crystal, space group, system, method, remark, result, experiment
YZn3Co2 intermetallic, "Cmmm, No. 65", -, EV93, -, calculated band gap 0.00 eV, -
Sn2GeSi9, "P3m1, No. 156", -, LAK, -, formation energy 0.16 eV per atom, -
Sc3CoNi2 intermetallic, "P4/mmm, No. 123", -, SevenNet-0 (machine-learned potential), -, lowest optical phonon at the zone centre (negative if imaginary) 76.84 cm⁻¹, -
tin cadmium sulfide SnCdS2, "C2, No. 5", -, B1WC, -, calculated band gap 1.14 eV, -
HfV2In4, I4/mmm, -, MS-PBEl, -, formation energy 0.06 eV per atom, -
orthorhombic copper germanium selenide, -, -1% biaxial strain in the (010) plane, r2SCAN, without LO-TO splitting, highest zone-center phonon 272 cm⁻¹, -
TiPt2S3Se3, P3m1, -, optB88-vdW, -, formation energy -0.74 eV per atom, -
CsLaS2O8, "P-3m1, No. 164", -, PBEsol, -, volume 19.8 Å³ per atom, CsLaS2O8 (P21/c): volume = 15.53 Å³/atom (diffraction)
Nb2AuC, R-3m, -, SOGGA, -, volume 14.5 Å³ per atom, -
Cs3TaS2Po2, "Fmm2, No. 42", -, PBEsol, -, static dielectric constant 7.6, -
titanium vanadium carbide Ti4VC4, "I4/m, No. 87", -, SCAN, -, density of states within about 0.2 eV of the Fermi level 0.555 states/eV per atom, -
SrMgAg5 intermetallic, "I-4m2, No. 119", -0.75% uniaxial strain along [001], PET-OMAD-S (machine-learned potential), -, lowest optical phonon at the zone centre (negative if imaginary) 62.57 cm⁻¹, -
Ga5N2As2Sb, R3m, -, vdW-DF-cx, -, volume 19.7 Å³ per atom, -
HfVSn intermetallic, "I4/mmm, No. 139", -, PBEsol, -, volume 18.7 Å³ per atom, -
ScPt2Ni, Cmmm, -, r2SCAN, -, magnetic moment 0.16 μB per atom, -
LaSc2In3 intermetallic, "P4/mmm, No. 123", -, PET-OMat-S (machine-learned potential), -, lowest optical phonon at the zone centre (negative if imaginary) 69.54 cm⁻¹, -